Task: estimate the HSE12s result for NaCl-type NpBi.
Answer: volume per atom 32.0 Å^3/atom

Task: estimate the GGA-PBEsol result for α-cristobalite GeO2 in P41212.
Answer: volume per atom 14.9 Å^3/atom
In experiments on GeO2 (P42/mnm), the volume is 9.26 Å³/atom (diffraction).

Q: What does GGA-PBEsol give for 2H-ScCuO2 in P6_3/mmc?
A: The calculated minimum direct band gap is 2.345 eV.
Measurements on ScCuO2 (3-layer polytype, R-3m) find an optical gap of 3.88 eV (powder, UV-vis absorption spectra).

Task: estimate the DFT-LDA result for V3Mo2Cr4 in P-3m1 (+1.5% shear strain between [1-100] and [11-20]).
Answer: N(E) within ~0.2 eV of EF 0.580 states/eV per atom